First-principles data

We ran r2SCAN on Be1 S3 Zn2 (space group P3m1, #156) (at 1 GPa) and found that its lattice constant a is 3.676 Å, its lattice constant c is 9.050 Å, its density is 3.699 g/cm³, its mean distance to the nearest neighbour is 2.209 Å and its mean distance from the S site to its 4 nearest neighbours is 2.257 Å.

In experiments on Mn2AlB2 (Cmmm), a = 2.922, b = 11.072, c = 2.897 Å (powder XRD, on the paper's own axes). We ran r2SCAN on Mn2AlB2 MAB phase (uniaxial strain ∥ [100]: +1%) and found that its lattice constant a is 2.897 Å, its lattice constant b is 10.98 Å, its lattice constant c is 2.810 Å, its density is 5.888 g/cm³, its mean distance to the nearest neighbour is 1.999 Å and its shortest distance from Mn to its first shell of neighbours is 2.122 Å.

When Mo1 Nb6 Sn1 (space group Pm-3, #200) is calculated with r2SCAN, the lattice constant a is 5.252 Å, the density is 8.851 g/cm³ and the mean distance to the nearest neighbour is 2.629 Å.

We ran r2SCAN on Ca1 Ga1 Pt2 Sr1 (space group Imm2, #44) (under biaxial strain of -1% in the (010) plane) and found that its lattice constant a is 4.202 Å, its lattice constant b is 5.752 Å, its lattice constant c is 9.151 Å, its density is 8.822 g/cm³, its mean distance to the nearest neighbour is 2.772 Å and its shortest distance from Ca to its first shell of neighbours is 3.084 Å.